## hexagonal Ti$_{2}$NI in P$\bar{6}$m2
DFT-PBEsol results
V/N: 15 Å³ per atom

## monoclinic Y$_{2}$Sc$_{3}$N$_{5}$ in C2/m, +1.5% equibiaxial strain in (001)
DFT-PBE results
V/N: 13 Å³ per atom

## cubic MoVF$_{6}$Cl$_{2}$ in Fm$\bar{3}$m
PET-OMat-S (machine-learned potential) results
remark: not the ground state
B$_{0}$: 91 GPa

## 1T-PtSe2 in P-3m1
r²SCAN+rVV10 results
remark: doubtful: it relaxed to a cell whose proportions differ from the given one's by over 8%
density of states within about 0.2 eV of the Fermi energy: 0.113 states/eV per atom

## trigonal Ni$_{2}$Co$_{3}$AgAl$_{6}$ in P$\bar{3}$m1
PET-OMat-S (machine-learned potential) results
B$_{0}$: 146 GPa

## ZrTiN2 in P-6m2
PET-MAD-S 1.6 (machine-learned potential) results
lowest zone-center optical phonon frequency (negative if imaginary): 206.0 cm^-1

## trigonal GeSi$_{5}$ in P3m1
DFT-PBE results
harmonic average of the effective mass of holes over crystal directions: 0.196 m₀

## rhombohedral Pb$_{2}$SnCd$_{2}$S$_{5}$ in R3m
B3LYP results
calculated VBM–CBM gap: 1.5 eV

## TaNb2ZrN4 in R3m
PET-MAD-S 1.6 (machine-learned potential) results
B$_{0}$: 238 GPa

## Hf2N2O in Cmc21
WC results
remark: doubtful: it includes the strain energy of another functional's geometry
formation enthalpy: -2.0 eV per atom

## GaAl3N4 in Pmm2
DFT-PBE results
remark: without LO-TO splitting
maximum zone-center phonon frequency (no LO-TO splitting): 731 cm^-1

## monoclinic Mo$_{12}$Pt$_{2}$AgAl in P2/m, -3% equibiaxial strain in (010)
DFT-PBE results
density of states within about 0.4 eV of the Fermi energy: 0.788 states/eV per atom
strain energy per atom: 48.62 meV/atom
average in-plane normal stress (+ tensile, − compressive): -17.29 GPa

## cubic Mn$_{3}$GaN in Pm$\bar{3}$m, +0.8% equibiaxial strain in (001)
DFT-PBEsol results
V/N: 10 Å³ per atom
lab value: unstrained Mn3GaN (Pm-3m): volume 11.85 Å³/atom (diffraction)

## cubic CuTi$_{4}$AlSe$_{8}$ in F$\bar{4}$3m
PET-OMat-S (machine-learned potential) results
B$_{0}$: 72 GPa

## ZrTaSnS6 in P3m1, at 4 GPa
PBE+D3(BJ) results
lattice constant a: 3.487 Å
cell parameter along the c axis: 16.44 Å
ρ$_{calc}$: 5.595 g/cc
⟨d$_{NN}$⟩: 2.510 Å
mean distance between the zirconium site and the 6 closest atoms: 2.521 Å

## Ga2AlN3 in P63mc
AM05 results
⟨ε$_{∞}$⟩: 5.406
direction-averaged n(0): 2.325
birefringence (n$_{e}$ − n$_{o}$): 0.036

## Zr$_{2}$S$_{3}$Se, 2D sheet
GLLB-SC results
remark: doubtful
harmonic average of the effective mass of holes over crystal directions: 1.278 m₀

## orthorhombic Ba$_{3}$Ti$_{2}$SnO$_{9}$ in Cmm2, -1.2% axial strain in the [010] direction
DFT-PBEsol results
V/N: 13 Å³ per atom

## orthorhombic Hf$_{2}$ZrCrN$_{4}$ in Pmm2
DFT-PBE results
net spin moment: 0.3 μ_B/atom

## FeCo2Pt2 in I4/mmm
EAM (force field) results
remark: doubtful: it relaxed to a cell whose proportions differ from the given one's by over 8%
B$_{0}$: 230 GPa

## cubic AlMoCo$_{4}$ in F$\bar{4}$3m
EAM (force field) results
remark: without LO-TO splitting
maximum zone-center phonon frequency (no LO-TO splitting): 404 cm^-1

## rock-salt SrSe in Fm-3m, +3% biaxial strain in the (001) plane
DFT (LDA) results
V/N: 30 Å³ per atom
lab value: unstrained SrSe (Fm-3m): volume 30.23 Å³/atom (diffraction)

## cubic SrSn$_{3}$ in Pm$\bar{3}$m
DFT-PBEsol results
formation enthalpy: -0.5 eV per atom

## ScGaN2 in P4/mmm, on the lattice of ScAlN2
DFT-PBE results
⟨d$_{NN}$⟩: 2.166 Å
mean distance between the gallium site and the 6 closest atoms: 2.169 Å